Calculated properties

Compound & Symmetry & Method & Cell volume per atom [Å³ per atom] & experiment \\
\hline
BiPdTi & I4/mmm, No. 139 & r2SCAN & 20.2 & - \\
Rb5Cl2F3 & C2/m & r2SCAN+rVV10 & 27.2 & - \\
Ag2MgSr2 & C2/m, No. 12 & r2SCAN & 29.9 & - \\
C16H28CoN2O8 & P-1, No. 2 & r2SCAN+rVV10 & 7.7 & - \\
half-Heusler HfRhSb & - & r2SCAN & 20.5 & - \\
Hf2Pt3Rh3 & Pmmm, No. 47 & r2SCAN & 15.5 & - \\
MnNa4O4 & P-1, No. 2 & r2SCAN+U & 13.3 & - \\
CuInAt4 & I-4 & r2SCAN+rVV10 & 40.2 & - \\
AgBaCu & I-4m2, No. 119 & r2SCAN & 27.3 & - \\
CoIn2Sc & Cmcm, No. 63 & r2SCAN & 19.1 & - \\
C14 Cr2Ta & - & r2SCAN & 13.7 & volume 14.11 Å³/atom (diffraction) \\
AlCuNiZr & P-3m1, No. 164 & r2SCAN & 14.9 & - \\